Computed values

MgHgSe<sub>2</sub> (P3m1, #156), -1.5% [1-100] uniaxial strain
functional: HSE06@PBE
calculated band-gap energy: 1.08 eV

Rb<sub>2</sub>PbO<sub>3</sub> (Cmcm, #63), +1.6% axial strain along [100] at fixed cross-section
functional: HSE06@PBE
calculated band-gap energy: 2.73 eV

SrCu<sub>2</sub>Ga (R-3m, #166), -1% [0001] uniaxial strain
functional: PBEsol
calculated band-gap energy: 0.00 eV

GePbO<sub>2</sub> (P4mm, #99), under an applied pressure of 3 GPa
functional: HSE06@PBE
calculated band-gap energy: 1.21 eV

HfZrGe2O8 (Pm)
functional: PBE
calculated band-gap energy: 3.70 eV

Ca3NSb (Pm-3m)
functional: PBE0@PBE
calculated band-gap energy: 1.98 eV

HfPtS2Se2 (P2/m)
functional: HSE06@PBE
calculated band-gap energy: 0.95 eV

Nb<sub>3</sub>Ru<sub>8</sub>Al (R3m, #160)
functional: r2SCAN
calculated band-gap energy: 0.00 eV

2H-tungsten diselenide, biaxially strained by +1% in the (0001) plane
functional: HSE06@PBE
calculated band-gap energy: 1.25 eV
experiment: unstrained WSe2 (2H, P63/mmc): band gap = 1.2 eV

SnSi<sub>3</sub> (P-4m2, #115), biaxially strained by +2% in the (110) plane
functional: GW (G₀W₀@PBE)
calculated band-gap energy: 0.41 eV

zinc-blende boron phosphide (F-43m, #216)
functional: LDA
calculated band-gap energy: 1.16 eV
experiment: band gap = 2.0 eV (298 K)

cubic perovskite yttrium orthoaluminate
functional: SCAN
calculated band-gap energy: 3.41 eV

SbSI (P21/m)
functional: revPBE+D3(BJ)
calculated band-gap energy: 1.39 eV
experiment: SbSI (phase not stated): optical gap = 1.92 eV (optical absorption)

Sc<sub>3</sub>Zn<sub>2</sub>CdGa<sub>3</sub>O<sub>12</sub> (Cm, #8), -3% [010] uniaxial strain
functional: HSE06
calculated band-gap energy: 3.86 eV

CrCuAs (P-62m, #189)
functional: AM05
remark: not the ground state
calculated band-gap energy: 0.00 eV

Mg<sub>3</sub>CdZn<sub>4</sub>O<sub>8</sub> (Pm, #6)
functional: HSE06@PBE
calculated band-gap energy: 3.14 eV

BiSb<sub>3</sub>Se<sub>2</sub>Te<sub>4</sub> (Pm, #6)
functional: GW (G₀W₀@PBE)
remark: doubtful: the step to a band edge, which was taken from another method's bands, may not hold here
calculated band-gap energy: 0.00 eV

ScPb<sub>2</sub>TaO<sub>6</sub> (Pmm2, #25), -3% axial strain along [100] at fixed cross-section
functional: mBJ
calculated band-gap energy: 3.56 eV

Mg<sub>4</sub>Sn<sub>2</sub>SiGeO<sub>12</sub> (R3, #146)
functional: r2SCAN+rVV10
calculated band-gap energy: 3.70 eV

Hf<sub>6</sub>CN<sub>5</sub> (P-3m1, #164)
functional: PBE
calculated band-gap energy: 0.00 eV

PbSnO2 (P4mm), +2% uniaxial strain along [001]
functional: PBE+D3
calculated band-gap energy: 0.78 eV

hexagonal yttrium(III) oxide (P-3m1, #164)
functional: PBE
calculated band-gap energy: 4.23 eV
experiment: Y2O3 (Ia-3): band gap = 5.6 eV (approximate)

LiNbO3-type magnesium metasilicate
functional: rSCAN
calculated band-gap energy: 6.44 eV
experiment: MgSiO3 (enstatite, Pbca): band gap = 8.8 eV (300 K, normal-incidence specular reflectance)

CdHgS<sub>2</sub> (R3m, #160)
functional: LDA
calculated band-gap energy: 0.00 eV